Calculated properties

Formula; Space group; Case; measured; Theory; Remark; Result
LuTlSe2; R-3m; neutral Cu interstitial, 28-atom cell, from the pure elements; -; optB88-vdW; doubtful: it includes the strain energy of another functional's geometry; formation energy 2.48 eV
rock-salt InAs; Fm-3m; -; -; GGA-PBEsol; -; "density of states N(E) averaged over approximately EF ± 0.2 eV 0.606 states/eV per atom; mean Fermi velocity ⟨vF⟩ 8.096 10⁵ m/s"
CuS2; Pa-3; (001) surface, 11.5 Å film; -; r2SCAN+D3(BJ); doubtful: it includes the strain energy of another functional's geometry; surface energy σ 0.45 J/m²
VNbO4; I-4m2; -; -; GGA-PBE; -; "density of states N(E) averaged over approximately EF ± 0.2 eV 0.512 states/eV per atom; spin polarization near the Fermi level 88.84 %; maximum site-projected spin moment 1.711 μ_B"
alpha-alane (AlH3); -; (11-20) surface, t_film = 11.2 Å; bulk AlH3 (R-3c): optical gap 3.72 eV (powder, UV-vis diffuse reflectance absorption edge); PBE0@PBE; -; calculated direct band gap 3.888 eV
tetragonal FeCoO2; P4/mmm, no. 123; -; -; MACE-MPA-0 (machine-learned potential); not the ground state; "G_VRH 67.57 GPa; VRH Young's modulus 179.9 GPa; single-crystal elastic constant C11 274.9 GPa; single-crystal elastic constant C12 113.1 GPa; single-crystal elastic constant C13 148.3 GPa; single-crystal elastic constant C33 231.8 GPa"
monoclinic CoNiGeSi; P21, no. 4; (100) surface, t_film = 4.5 Å; -; GGA-PBEsol; -; "mean NN distance 2.329 angstrom; film thickness (nucleus to nucleus) 3.088 angstrom; shortest nearest-neighbor distance 2.275 angstrom"
Cu; -; film with its surfaces parallel to the (0001) planes, thickness ≈ 13 Å; -; LDA; -; density of states N(E) averaged over approximately EF ± 0.2 eV 0.337 states/eV per atom
orthorhombic CoNiCu; Imm2, no. 44; (100) surface, t_film = 4.9 Å; -; GGA-PBEsol; -; surface energy σ 2.48 J/m²
NiAs-type PtSb; P63/mmc, no. 194; (11-20) surface, t_film = 8.5 Å; -; GGA-PBE; -; surface energy σ 0.63 J/m²
orthorhombic Pb3ZrTi2O9; Pmm2, no. 25; neutral antisite Zr on the Pb sublattice (site 2 of 2), 30-atom supercell, referenced to the pure elements; -; AM05; doubtful: it includes the strain energy of another functional's geometry; formation energy -2.09 eV
LiCoPO4; I-4; (100) surface, 7.1 Å film; -; WC; -; magnetic moment per atom 0.43 Bohr magnetons per atom
orthorhombic InGaAlSb3; Imm2, no. 44; (010) surface, t_film = 4.4 Å; -; LDA; -; ionization potential 4.94 eV
orthorhombic HfZrTiN3; Imm2, no. 44; -; -; revPBE; doubtful: it includes the strain energy of another functional's geometry; formation enthalpy -1.73 eV/atom
orthorhombic CoFe; Imma, no. 74; (001) surface, t_film = 11.9 Å; -; LDA; -; "density of states N(E) averaged over approximately EF ± 0.2 eV 0.833 states/eV per atom; spin polarization near the Fermi level -58.44 %; maximum site-projected spin moment 2.846 μ_B"
orthorhombic CdCl2; Pnnm, no. 58; -; CdCl2 (R-3m): band gap 6.4 eV (single crystal, near-normal-incidence reflectance); GGA-PBEsol; -; calculated direct band gap 2.716 eV